rock-salt YSb (Fm-3m) was studied in MACE-MPA-0 (machine-learned potential), where its cell volume per atom equals 30.1 Å^3/atom. In experiments on it, the volume is 29.28 Å³/atom (diffraction).
Within SevenNet-l3i5 (machine-learned potential), ThTc2Si2 (No. 139) (-1.6% biaxial strain in the (001) plane) is found to have a cell volume per atom of 17.8 Å^3/atom.
ordered Sn0.75Ge0.25O2 (No. 71) (+1.5% biaxial strain in the (100) plane) was studied in r²SCAN, where its cell volume per atom equals 11.7 Å^3/atom.
Within GGA-PBE, La6ZnAlC2 (P4/mmm) is found to have a cell volume per atom of 28.4 Å^3/atom.
Within GGA-PBE, ordered Ta0.5Nb0.5B (No. 166) is found to have a cell volume per atom of 12.2 Å^3/atom.
Within GGA-PBE, TiF2 (Fm-3m) is found to have a cell volume per atom of 11.7 Å^3/atom. In experiments on it, the volume is 11.42 Å³/atom (diffraction).
Within SevenNet-0 (machine-learned potential), Heusler MnNi2Ge (at 10 GPa) is found to have a cell volume per atom of 11.4 Å^3/atom.
Within GGA-PBE, Ag3Sn (No. 221) is found to have a cell volume per atom of 19.4 Å^3/atom. As measured, Ag3Sn (Pmmn) has a volume of 18.49 Å³/atom (diffraction).